First-principles data

| formula | space group | case | method | remark | result | expt. |
|---|---|---|---|---|---|---|
| MgZrIrAl | F-43m | - | RPA@r²SCAN | - | formation energy per atom -0.69 eV per atom | - |
| Ge3Si3N8 | R3 | - | evGW0@r²SCAN | - | calculated electronic band gap 5.14 eV | - |
| Ru4NiAl5 | C2/m | - | GGA-PBEsol | - | cell volume per atom 12.9 Å^3/atom | - |
| Sc6Ru4FeCo | P4/mmm | +3% uniaxial strain along [100] | GGA-PBEsol | - | average DOS within approximately ±0.4 eV of the Fermi level 0.899 states/eV per atom; spin polarization ratio near the Fermi energy -19.97 %; maximum site-projected spin moment 1.834 Bohr magnetons; σ_uniaxial (tensile > 0) 5.050 GPa | - |
| La2Ir5PtCd | Cm | at 10 GPa | GGA-PBEsol | - | cell volume per atom 17.9 Å^3/atom | - |
| AgGaSe2 | P42/m | on the lattice of AgAlSe2 | GGA-PBEsol | - | bulk modulus K 12 GPa | unstrained AgGaSe2 (chalcopyrite, I-42d): bulk modulus = 59.8 GPa |
| rock-salt ZnTe | Fm-3m | - | GGA-PBEsol | - | average DOS within approximately ±0.2 eV of the Fermi level 0.504 states/eV per atom; ⟨v_F⟩ 6.717 10⁵ m/s; total energy with respect to the P63/mmc structure 18.56 meV/atom | - |
| Gd2Zn2Cu | C2/m | - | GGA-PBEsol | - | bulk modulus K 69 GPa | - |
| HI | Pnma | - | DFT-LDA | - | calculated electronic band gap 2.49 eV | - |
| Cr5Si | P-3m1 | - | mBEEF | doubtful: it includes the strain energy of another functional's geometry | formation energy per atom 0.11 eV per atom | - |
| pseudowollastonite-type SrSiO3 | - | - | r²SCAN | - | distance from silicon to the closest atom in its first coordination shell 1.593 Å; distance from Si to its farthest first-shell neighbor 1.673 Å | - |
| RhCo7 | P-6m2 | +1.2% biaxial strain in the (11-20) plane | HSE | - | average DOS within approximately ±0.2 eV of the Fermi level 0.271 states/eV per atom; spin polarization ratio near the Fermi energy -30.76 %; maximum site-projected spin moment 2.140 Bohr magnetons | - |
| Cd3Hg2Se3TeS | Cm | - | PET-OMat-S (machine-learned potential) | - | formation energy per atom -0.41 eV per atom | - |
| Sc2HfZr3Zn6 | I4mm | -2% biaxial strain in the (001) plane | r²SCAN | - | strain along the (001) plane normal 3.090 % | - |
| ScZrNi4Al2 | P-6m2 | - | WC | - | average DOS within approximately ±0.2 eV of the Fermi level 0.755 states/eV per atom | - |
| In2Ti2O7 | C2/m | +2% biaxial strain in the (001) plane | BLYP | - | calculated min. direct gap 3.132 eV | - |
| rock-salt NbC | Fm-3m | +1.12% shear strain between [110] and [001] | WC | - | E_strain 0.729 meV/atom; τ 1.942 GPa | - |
| V3SiO | Cmcm | - | r²SCAN | - | average DOS within approximately ±0.2 eV of the Fermi level 0.584 states/eV per atom | - |
| CdO | Fm-3m | +1.6% biaxial strain in the (001) plane | DFT-LDA | - | cell volume per atom 12.8 Å^3/atom | unstrained CdO (Fm-3m): volume = 12.94 Å³/atom (diffraction) |
| AlIn3Se4 | P1 | P1 order with 50% unlike pairs | PBEsol+D3(BJ) | doubtful: it includes the strain energy of another functional's geometry | energy relative to the ordered Cm structure -6.772 meV/atom | - |
| C8H8BrNO2 | P21 | - | r²SCAN | - | calculated electronic band gap 2.62 eV | - |
| HfPdNiAl | F-43m | - | GGA-PBEsol | without LO-TO splitting | ω_max(Γ) 259 cm^-1 | - |
| Hf6GaN | R-3 | - | SCAN+rVV10 | doubtful: it includes the strain energy of another functional's geometry | formation energy per atom -0.61 eV per atom | - |
| Hf4CdC3 | P63/mmc | - | PET-OMAD-S (machine-learned potential) | - | cell volume per atom 14.7 Å^3/atom | - |
| ZrRhGa | P63/mmc | - | GGA-PBEsol | - | bulk modulus K 164 GPa | - |
| C16H4Br4N4 | P-1 | +1.2% biaxial strain in the (100) plane | r²SCAN+D3(BJ) | - | calculated min. direct gap 1.686 eV | - |
| Ru3CuAl2 | P3m1 | - | MACE-MPA-0 (machine-learned potential) | - | lowest Γ-point phonon frequency excluding acoustic modes (imaginary reported as negative) 57.53 cm^-1 | - |
| WV2Ge2Si4 | C2/m | - | GGA-PBEsol | - | formation energy per atom -0.37 eV per atom | - |
| NaSn2As2 | R-3m | +0.75% uniaxial strain along [1-100] | GGA-PBEsol | - | cell volume per atom 25.5 Å^3/atom | unstrained NaSn2As2 (R-3m): volume = 25.55 Å³/atom (diffraction) |
| CrPt3 | P63/mmc | spins 90° spiral | AM05 | doubtful | magnetic energy difference ΔE vs. the FM-start calculation 6.435 meV per Cr atom | - |
| LuAlC | Cmcm | - | PET-MAD-S 1.6 (machine-learned potential) | - | cell volume per atom 15.2 Å^3/atom | - |
| BaAl2B2O7 | Cmcm | - | GGA-PBEsol | - | hole effective mass (harmonic mean over directions) 2.194 m_e | - |